Crystal & Space group & Case & Method & Remark & Ionization energy [eV] & experiment \\
\hline
monoclinic Al3Ga2Sb5 & C2, monoclinic & (100) surface, film thickness 19.4 Å & PBEsol & - & 4.63 & - \\
AlN & F-43m & (110) surface, 9.3 Å film & PBEsol & - & 5.68 & AlN (P63mc): ionisation energy 9.5 eV (air-exposed epitaxial film, unchanged after sputter and anneal, synchrotron ARUPS) \\
PtS2 & P-3m1 & sheet, 2 layers & HSEsol & - & 6.00 & - \\
hexagonal BN & P-6m2, hexagonal & ultrathin sheet, N = 4 layers & HSE03 & doubtful & 6.52 & - \\
anatase-type ZrO2 & I41/amd & (110) surface, 8.5 Å film & HSE06@PBE & - & 7.56 & - \\
monoclinic ZrHfSe4 & C2/m, monoclinic & ultrathin sheet, N = 2 layers & WC & - & 5.48 & - \\
monoclinic AlAgCl4 & C2/m, monoclinic & ultrathin sheet, N = 2 layers & rev-vdW-DF2 & - & 6.65 & - \\
rutile ZnF2 & P42/mnm & (110) surface, 10.2 Å film & PBEsol+D3 & - & 7.95 & - \\
orthorhombic GeS & - & ultrathin sheet, N = 4 layers & rev-vdW-DF2 & - & 5.10 & GeS (orthorhombic layered, Pnma): ionisation energy 5.74 eV (XPS) \\
Ga2AlP3 & P3m1 & (11-20) surface, 3.8 Å film & PBE+D3 & - & 5.75 & - \\
trigonal WSSe & P-3m1, trigonal & ultrathin sheet, N = 3 layers & LDA & doubtful & 5.11 & - \\
tetragonal ZnMgO2 & P4/mmm, tetragonal & (110) surface, film thickness 4.3 Å & PBE0@PBE & doubtful: the step to a band edge, which was taken from another method's bands, may not hold here & 6.41 & - \\
orthorhombic BiTlCl4 & Cmmm, orthorhombic & (010) surface, film thickness 20.2 Å & PBEsol & - & 6.51 & - \\
CdPdO2 & Pmna & (110) surface, 7.0 Å film & PBE & - & 5.22 & - \\
CuPt-ordered Ga2AsSb & - & (11-20) surface, film thickness 4.2 Å & PBE & - & 5.04 & - \\
zinc-blende MgSe & F-43m, cubic & (110) surface, film thickness 12.6 Å & RPBE & - & 6.12 & - \\